Calculated properties

1. Ga3P2As (Pmn21): DFT-LDA atomic volume 20.8 Å³ per atom
2. CuYSTe (R3̄m): BEEF-vdW atomic volume 24.4 Å³ per atom
3. zinc-blende CdS (F-43m), -1% uniaxial strain along [001]: r2SCAN meta-GGA atomic volume 25.4 Å³ per atom; vs expt.: unstrained CdS (F-43m): volume 24.81 Å³/atom (diffraction)
4. Al₄ZnRh (I4₁/amd): DFT-LDA atomic volume 16.5 Å³ per atom
5. FeRuZrSc (F4̄3m): GGA-PBEsol atomic volume 15.6 Å³ per atom
6. Bi₃Mg₂As (C2): GGA-PBEsol atomic volume 29.7 Å³ per atom
7. Ir₃V₂ (I4/mmm): HSE06 hybrid DFT atomic volume 14.0 Å³ per atom
8. ordered In₀.₂₅Ga₀.₅Al₀.₂₅As (Pmm2), (001) biaxial strain, ε = +0.8%: r²SCAN+D3(BJ) atomic volume 24.0 Å³ per atom
9. ScKPo₂ (P6₃/mmc): r2SCAN meta-GGA atomic volume 35.3 Å³ per atom
10. Al₃PdTaTi (Amm2): r²SCAN+D3(BJ)-ATM atomic volume 15.5 Å³ per atom
11. ordered PbMnS₁.₅Te₀.₅ (Pm): MACE-MPA-0 (machine-learned potential) (remark: not the ground state) atomic volume 29.0 Å³ per atom
12. Cd₂SiS₄ (I4̄2m): PET-OMat-S (machine-learned potential) atomic volume 25.5 Å³ per atom
13. SrCa2O3 (P-3m1), at 3 GPa: r²SCAN+rVV10 atomic volume 14.3 Å³ per atom
14. Zr₂Hf₂C (P3̄m1): HSEsol atomic volume 18.8 Å³ per atom
15. MgSbSeSI (C2/m): r²SCAN+SOC atomic volume 26.9 Å³ per atom
16. GaAgPt₂ (Fmmm): r2SCAN meta-GGA atomic volume 15.3 Å³ per atom